Computed values

At the WC level, the point defect Au(Be) in Be3ZnTe4 (beryllium zinc telluride) (space group P-43m) (1 in every 12 substituted) shows a calculated widest DOS gap near the Fermi level E_F of 1.648 eV and a calculated HOMO-LUMO energy gap ΔE_HL of 0.000 eV.
According to HSE06, the point defect Ru(Ga) in 3R-copper gallium oxide (doped with 14.3% ruthenium) has a calculated widest DOS gap near the Fermi level E_F of 2.263 eV, a calculated HOMO-LUMO energy gap ΔE_HL of 2.263 eV, a net spin magnetization integrated over the cell of 1 μ_B and a largest single-site spin moment (m_max) of 0.881 μ_B. Experiment gives undoped CuGaO2 (R-3m) a band gap of 2.55 eV (powder, optical absorption).
According to HSE06, the point defect Sn(In) (next to 3 As and 1 P) in As4Ga3In4P3 (space group Cm) (1 in every 12 substituted) has a calculated widest DOS gap near the Fermi level E_F of 0.539 eV and a calculated HOMO-LUMO energy gap ΔE_HL of 0.000 eV.
At the HSE06 level, O substituting for F (site 2 of 6) in a sheet of ZnBi2F12 (2.78% O) (remark: doubtful: the result may have an error that comes from the set-up or the analysis) shows a calculated widest DOS gap near the Fermi level E_F of 3.883 eV.
According to r2SCAN50+SOC, the point defect Cd(i)^× in CdS6Te2Zn7 (space group Cm) (32-atom supercell) has a calculated widest DOS gap near the Fermi level E_F of 3.057 eV and a calculated HOMO-LUMO energy gap ΔE_HL of 3.057 eV.
According to HSE06, the point defect Bi(Ni) in Cs2Ni3S4 (cesium nickel sulfide) (space group P63/mmc) (1 in every 12 substituted) (remark: doubtful: the run may have ended in a false, metastable or unconverged electronic or spin state) has a calculated widest DOS gap near the Fermi level E_F of 0.906 eV, a net spin magnetization integrated over the cell of 0.000 μ_B and a largest single-site spin moment (m_max) of 0.000 μ_B.
At the HSE06 level, a neutral Cu interstitial in BaSrAl4O8 (space group P-31m) (42-atom cell) shows a calculated widest DOS gap near the Fermi level E_F of 4.314 eV and a calculated HOMO-LUMO energy gap ΔE_HL of 0.000 eV.
At the HSE06 level, Pd substituting for Cu in CuMoO4-III (space group P-1) (1 in 4) (remark: not the ground state) shows a calculated widest DOS gap near the Fermi level E_F of 1.998 eV, a calculated HOMO-LUMO energy gap ΔE_HL of 1.998 eV, a net spin magnetization integrated over the cell of 3 μ_B and a largest single-site spin moment (m_max) of 0.770 μ_B.
At the LDA+U level, the point defect Cu(Pd) (site 2 of 2) in Ba2CaPd3O6 (barium calcium palladium oxide) (space group Fmmm) (1 in every 6 substituted) shows a calculated widest DOS gap near the Fermi level E_F of 1.098 eV and a calculated HOMO-LUMO energy gap ΔE_HL of 1.098 eV.
At the TASK level, Ca2MgSe3 (calcium magnesium selenide) (space group Immm) shows a calculated widest DOS gap near the Fermi level E_F of 3.684 eV and a calculated HOMO-LUMO energy gap ΔE_HL of 3.684 eV.
At the r2SCAN+D4 level, Mg3HgTe4 (space group P-43m) shows a calculated widest DOS gap near the Fermi level E_F of 1.581 eV and a calculated HOMO-LUMO energy gap ΔE_HL of 1.581 eV.
According to r2SCAN+D3(BJ)-ATM, MgGa4O7 (magnesium gallium oxide) (space group C2/c) has a calculated widest DOS gap near the Fermi level E_F of 3.389 eV and a calculated HOMO-LUMO energy gap ΔE_HL of 3.389 eV.
According to RS-DDH, Mo4S2Se5Te (space group Pm) has a calculated widest DOS gap near the Fermi level E_F of 1.033 eV and a calculated HOMO-LUMO energy gap ΔE_HL of 1.033 eV.
According to LDA, the point defect V(Mg)^× in MgSnO2 (magnesium tin oxide) (space group Aem2) (32-atom supercell) has a calculated widest DOS gap near the Fermi level E_F of 1.164 eV and a calculated HOMO-LUMO energy gap ΔE_HL of 0.000 eV.
According to PBE0, the point defect V(Zn)^× in ordered Mg0.5Zn0.5O (space group P63mc) (32-atom supercell) has a calculated widest DOS gap near the Fermi level E_F of 2.169 eV, a calculated HOMO-LUMO energy gap ΔE_HL of 1.194 eV, a net spin magnetization integrated over the cell of 2 μ_B and a largest single-site spin moment (m_max) of 0.511 μ_B. Experimentally, Mg0.5Zn0.5O (alloy, P63mc) has a band gap of 4.5 eV (film).
At the HSE06+D3(BJ) level, BrCl2OTa (space group C2/m) shows a calculated widest DOS gap near the Fermi level E_F of 3.803 eV and a calculated HOMO-LUMO energy gap ΔE_HL of 3.803 eV.
According to PBE0+SOC, Ga5In3Se4Te4 (space group Pm) has a calculated widest DOS gap near the Fermi level E_F of 1.736 eV and a calculated HOMO-LUMO energy gap ΔE_HL of 1.736 eV.
At the optB88-vdW level, Ag2O6TeZn2 (space group C2/m) shows a calculated widest DOS gap near the Fermi level E_F of 0.701 eV and a calculated HOMO-LUMO energy gap ΔE_HL of 0.701 eV.
At the r2SCAN level, the point defect Zr(Ta) in cubic potassium tantalate (1 in every 8 substituted) shows a calculated widest DOS gap near the Fermi level E_F of 2.602 eV and a calculated HOMO-LUMO energy gap ΔE_HL of 0.000 eV. In experiments on undoped KTaO3 (perovskite, Pm-3m), the band gap is 3.6 eV.
According to rVV10, the point defect V(Te)^× (site 2 of 4) in RbSc5Te8 (rubidium scandium telluride) (space group C2/m) (28-atom supercell) (remark: doubtful: the moment doesn't fit the electron count, so bands are partly filled on this k-mesh) has a calculated widest DOS gap near the Fermi level E_F of 0.488 eV and a calculated HOMO-LUMO energy gap ΔE_HL of 0.000 eV.
At the PBEsol+D3 level, Al4AsGa4P7 (space group P1) shows a calculated widest DOS gap near the Fermi level E_F of 1.374 eV and a calculated HOMO-LUMO energy gap ΔE_HL of 1.374 eV.
According to HISS, Sc2CdSnO6 (scandium cadmium tin oxide) (space group R3) has a calculated widest DOS gap near the Fermi level E_F of 5.238 eV and a calculated HOMO-LUMO energy gap ΔE_HL of 5.238 eV.
At the r2SCAN+D3(BJ) level, Ag substituting for Ga in zinc-blende GaSb (space group F-43m) (6.25% Ag) shows a calculated widest DOS gap near the Fermi level E_F of 0.381 eV and a calculated HOMO-LUMO energy gap ΔE_HL of 0.000 eV. In experiments on undoped GaSb (F-43m), the band gap is 0.73 eV (298 K).
At the HSE06 level, the point defect V(Pt)^× in SrPtH4 (strontium platinum hydride) (space group Immm) (36-atom supercell) shows a calculated widest DOS gap near the Fermi level E_F of 2.751 eV and a calculated HOMO-LUMO energy gap ΔE_HL of 0.000 eV.
At the HSE06 level, an ultrathin sheet of CdZn2Se3 (cadmium zinc selenide) shows a calculated widest DOS gap near the Fermi level E_F of 3.180 eV and a calculated HOMO-LUMO energy gap ΔE_HL of 3.180 eV.
At the PBE0-1/3 level, LaY5N6 (lanthanum yttrium nitride) (space group C2/m) shows a calculated widest DOS gap near the Fermi level E_F of 2.283 eV and a calculated HOMO-LUMO energy gap ΔE_HL of 2.283 eV.
At the HSE06 level, the point defect Ti(Ga) in hexagonal gallium nitride (1 in every 24 substituted) shows a calculated widest DOS gap near the Fermi level E_F of 2.425 eV, a calculated HOMO-LUMO energy gap ΔE_HL of 0.933 eV and a largest single-site spin moment (m_max) of 0.860 μ_B. Measurements on undoped GaN (hexagonal, P63mc) find a band gap of 3.4 eV.
At the HSE06 level, the point defect As(P) in chalcopyrite cadmium tin phosphide (space group I-42d) (1 in every 16 substituted) shows a calculated widest DOS gap near the Fermi level E_F of 1.106 eV and a calculated HOMO-LUMO energy gap ΔE_HL of 1.106 eV. As measured, undoped CdSnP2 (chalcopyrite, I-42d) has a band gap of 1.17 eV (298 K, direct).
At the LDA level, the point defect V(K)^× in TlSe-type InKS2 (space group I4/mcm) (32-atom supercell) shows a calculated widest DOS gap near the Fermi level E_F of 2.172 eV and a calculated HOMO-LUMO energy gap ΔE_HL of 0.000 eV.
At the HSE06 level, Cu substituting for Ni in NiTiO3 (space group R3c) (1 in 8) (remark: not the ground state; doubtful) shows a calculated widest DOS gap near the Fermi level E_F of 2.838 eV.
At the r2SCAN level, BaIO6Rh (space group P312) shows a calculated widest DOS gap near the Fermi level E_F of 2.074 eV and a calculated HOMO-LUMO energy gap ΔE_HL of 2.074 eV.
At the TPSSh level, 2H-CuO2Y shows a calculated widest DOS gap near the Fermi level E_F of 3.532 eV and a calculated HOMO-LUMO energy gap ΔE_HL of 3.532 eV. As measured, CuO2Y (phase not stated) has an optical gap of 3.5 eV.